Simulation summary

Q: What does CAM-B3LYP give for Mg2Zn3SSe4 [Cm]?
A: The calculated band gap is 5.47 eV.

Task: estimate the HISS result for Y3RuZn2 [P4/mmm] (remark: without LO-TO splitting).
Answer: highest zone-center phonon 203 cm⁻¹

Task: estimate the HSE06 hybrid DFT result for V2AlC [R3m] (remark: doubtful: it includes the strain energy of another functional's geometry).
Answer: formation energy -0.63 eV per atom
Experiment gives V2AlC (P63/mmc) a formation enthalpy of -188 kJ/mol (give or take 0.037, at 298 K, from a reaction's equilibrium temperature).

Task: estimate the HISS result for HfAgPO5 [C2/c, no. 15].
Answer: calculated band gap 5.54 eV

Q: What does rSCAN give for NaKCs2OI2 [Immm, no. 71]?
A: The calculated band gap is 1.93 eV.

Q: What does DFT (PBEsol) give for Pb3Sn3Si2 [P3m1, no. 156]?
A: The volume is 32.8 Å³ per atom.

Task: estimate the DFT (PBEsol) result for YBiO4 [C2/c] (on the lattice of LaBiO4).
Answer: calculated smallest direct gap 0.684 eV

Q: What does MN15-L give for CdLiCsS2 [I-4m2, no. 119]?
A: The hole mass (harmonic mean over directions) is 1.039 m_e.

Task: estimate the PBEsol+DMFT result for Ga2Fe2S5 [P-3m1, no. 164] (remark: not the ground state).
Answer: largest lasting moment of a d shell in the paramagnet 3.767 μB and largest instantaneous moment of a d shell 3.804 μB

Q: What does HSE06 hybrid DFT give for SnPb2MgSeS3 [Pm, no. 6]?
A: The formation energy is -0.71 eV per atom.

Q: What does r2SCANh give for GaIn4NAs4 [I-4, no. 82]?
A: The calculated smallest direct gap is 0.512 eV.

Task: estimate the optB86b-vdW result for WNb2TaP4 [Pmm2, no. 25].
Answer: volume 15.5 Å³ per atom

Task: estimate the PET-OMAD-S (machine-learned potential) result for AlRbPH [P63mc, no. 186].
Answer: bulk modulus 39 GPa

Task: estimate the MACE-MPA-0 (machine-learned potential) result for Cu4YMg [F-43m, no. 216].
Answer: volume 16.0 Å³ per atom

Task: estimate the DFT (PBEsol) result for AlScIn2O6 [R-3, no. 148].
Answer: lowest optical phonon at the zone centre (negative if imaginary) 103.4 cm⁻¹, mean electronic relative permittivity 4.700, mean lattice thermal conductivity at 300 K 4.390 W/(m K), lattice thermal conductivity across the c axis at 300 K 4.523 W/(m K), lattice thermal conductivity along the c axis at 300 K 4.125 W/(m K) and mean lattice thermal conductivity at 300 K with a single isotope of each element 4.392 W/(m K)

Task: estimate the DFT (PBEsol) result for InZnCuBa [R3m, no. 160] (lattice parameters set to BaPtZnIn values).
Answer: phonon-limited resistivity at 300 K 37.6 μΩ cm

Task: estimate the PBEsol on HSE06 bands + spin-orbit coupling result for AlGa2N3 [I-4m2, no. 119] (biaxially strained by -1.5% in the (110) plane).
Answer: electron mobility at 300 K (mean over directions) 1292 cm²/(V s), electron mobility at 300 K (in the strained plane, on average) 1290 cm²/(V s), electron mobility at 300 K (normal to the strained plane) 1296 cm²/(V s), hole mobility at 300 K (mean over directions) 100.9 cm²/(V s), hole mobility at 300 K (in the strained plane, on average) 109.7 cm²/(V s) and hole mobility at 300 K (normal to the strained plane) 83.19 cm²/(V s)

Task: estimate the rSCAN result for AgTi2 [I4/mmm, no. 139] (uniaxial [100] strain of -2%).
Answer: volume 16.9 Å³ per atom

Task: estimate the PET-OMat-S+D3(BJ) (machine-learned potential) result for AuAg2LiNa2C6 [C2, no. 5].
Answer: shear modulus (Hill average) 16.35 GPa, Young's modulus (Hill average) 42.15 GPa, highest zone-centre vibration of the computed cell 1989 cm⁻¹, energy of mixing from Na2LiAg3C6 and Na2LiAu3C6 in the R32 structure -1.341 meV/atom, Poisson's ratio (Hill average) 0.289 and longitudinal speed of sound in a polycrystal 3.759 km/s

Q: What does HSE06 hybrid DFT give for Cs2SeCl4Br2 [I4/mmm, no. 139]?
A: The lowest optical phonon at the zone centre (negative if imaginary) is 33.04 cm⁻¹.

Task: estimate the DFT (PBEsol) result for ZnMg3O4 [Pmmm, no. 47].
Answer: lowest optical phonon at the zone centre (negative if imaginary) 150.6 cm⁻¹, mean lattice thermal conductivity at 300 K 18.29 W/(m K) and mean lattice thermal conductivity at 300 K with a single isotope of each element 18.90 W/(m K)

Q: What does DFT (PBEsol) give for antiperovskite Mg3NSb?
A: The lowest optical phonon at the zone centre (negative if imaginary) is 153.8 cm⁻¹, the mean lattice thermal conductivity at 300 K is 8.337 W/(m K) and the mean lattice thermal conductivity at 300 K with a single isotope of each element is 8.556 W/(m K).

Task: estimate the WC result for VZn3 [Cmcm].
Answer: magnetic moment 0.18 μB per atom

Task: estimate the optB88-vdW result for TiZrBa2N4 [I-4, no. 82].
Answer: bulk modulus 90 GPa